First-principles data

Formula & Symmetry & System & expt. & Functional & Remark & Result \\
\hline
BaCP$_2$ & R-3m & (10-10) face, 4.5 Å thick film & - & GGA-PBE & - & electron affinity χ 2.73 eV \\
SO$_6$I$_2$ & C2/c & - & - & PBE+D3(BJ) & - & calculated band-gap energy 1.85 eV \\
Heusler LaCu$_2$In & - & palladium substitutional on copper, 1-in-16 replacement & - & r²SCAN & - & cell parameter a 6.864 Å; ⟨d⟩ from the doped site to its 8 NNs 2.992 Å; volume change per atom 0.474 % \\
Ga$_3$AlO$_6$ & Cm & - & Al0.5Ga1.5O3 (alloy, monoclinic beta, C2/m): band gap = 5.15 eV (film, XPS energy loss onset) & HSE06@PBE & - & calculated band-gap energy 4.15 eV \\
MgY2NiCu & Cmmm & - & - & PET-OMat-S (machine-learned potential) & - & heat of formation -0.34 eV/atom \\
titanium disulfide & P-3m1 & two-dimensional structure, 1L nanosheet & - & optB88-vdW & - & heat of formation -1.54 eV/atom \\
Nb$_2$Mo$_3$ & C2/m & (100) face, 13.0 Å thick film & - & optB88-vdW & doubtful: it includes the strain energy of another functional's geometry & surface energy σ 3.02 J m-2 \\
Co$_2$PdNi & Pmmm & (110) face, 8.3 Å thick film & - & r²SCAN & - & E$_{vac}$ − E$_F$ 4.91 eV \\
Hf$_3$SSe$_4$Te & P3m1 & neutral missing selenium atom (site 2 of 4), 36-atom simulation cell & - & PBE+D3(BJ) & - & average outward relaxation of the first-neighbor shell around the defect 0.043 Å; maximum host-atom displacement 0.043 Å \\
ScSi$_2$TaO$_8$ & I-4m2 & antimony substitutional on silicon (site 1 of 2), 1-in-6 replacement & - & r²SCAN & doubtful: the moment doesn't fit the electron count, so bands are partly filled on this k-mesh & net spin magnetisation per cell 0.777 μB; largest on-site spin moment 0.177 μB \\
sodium thioarsenate & I-43m & - & - & DFT-LDA & doubtful: it includes the strain energy of another functional's geometry & heat of formation -0.84 eV/atom \\
Na2Se3 & Cmc21 & (110) surface, 11.6 Å film & - & GGA-PBEsol & - & electron affinity χ 3.87 eV \\
hcp Pb & P63/mmc & - & volume = 29.31 Å³/atom (diffraction) & MEAM (force field) & - & mean atomic volume 30.3 Å3/atom \\
ZnGeN2 & R3m & (11-20) surface, 8.1 Å film & - & vdW-DF2 & doubtful: it includes the strain energy of another functional's geometry & surface energy σ 1.18 J m-2 \\
HfTi$_2$N$_3$ & Immm & (001) face, 13.7 Å thick film & - & GGA-PBE & - & calculated band-gap energy 0.00 eV \\
CdCl2-type magnesium chloride & - & two-dimensional structure, 1L nanosheet & - & PBE+D3 & - & electron affinity χ 2.25 eV \\
CaF2 & Pnma & (001) surface, 3.5 Å film & CaF2 (Fm-3m): ionisation energy = 11.96 eV (printed as work function, counted from valence band top) & DFT-LDA & - & ionization potential 9.40 eV \\
W2MoS3Se3 & Cm & - & - & r2SCAN+rVV10 & - & calculated minimum direct energy gap 1.548 eV \\
MoRu & Pm-3m & (110) face, 8.8 Å thick film & - & r2SCAN+D3(BJ)-ATM & doubtful: the cells may differ in a second way, such as a distortion that only some of them made, so their differences needn't come from the stated change & surface energy σ 2.15 J m-2 \\
zinc silicon nitride & R3m & (11-20) face, 4.6 Å thick film & - & GLLB-SC & - & calculated minimum direct energy gap 3.026 eV \\
Ti$_4$CN & Cmmm & neutral missing carbon atom, 24 atoms per supercell, pure elements as reference & - & DFT-LDA & - & formation energy 2.70 eV \\
HfSiO & P4/nmm & - & - & MACE-MPA-0 (machine-learned potential) & - & mean atomic volume 12.9 Å3/atom \\
K$_2$PbSiTe$_4$ & C2/m & (010) face, 4.2 Å thick film & - & WC & - & calculated minimum direct energy gap 1.807 eV \\
Zr3N4 & I-43d & - & - & GGA-PBEsol & doubtful & heat of formation -1.42 eV/atom \\